Calculated properties

Ag1 Mo2 Pt1 [Pmm2] (uniaxial strain ε = -3.6% along [010]) was studied in LDA, where its mean atomic volume equals 15 Å³ per atom.
MgZnO2 [P3m1] was studied in PBE, where its mean atomic volume equals 12 Å³ per atom.
Within LDA, HfSi4CGe4 [R3m] is found to have a mean atomic volume of 19 Å³ per atom.
Within r2SCAN, CsCl-type ZnAu is found to have a mean atomic volume of 16 Å³ per atom. In the lab, it shows a volume of 15.58 Å³/atom (diffraction).
LiMg [P-6m2] (-0.75% biaxial strain in the (10-10) plane) was studied in PBEsol, where its mean atomic volume equals 21 Å³ per atom.
Ge1 Si2 Sn1 [P-4m2] (uniaxial strain ε = -0.8% along [110]) was studied in PBE, where its mean atomic volume equals 25 Å³ per atom.
C1 Hf1 N1 Ti1 [R3m] (uniaxial strain ε = +1% along [11-20]) was studied in PBE, where its mean atomic volume equals 11 Å³ per atom.
Ga1 In5 P2 Sb4 [Cm] was studied in PET-MAD-S 1.6+D3(BJ) (machine-learned potential), where its mean atomic volume equals 30 Å³ per atom.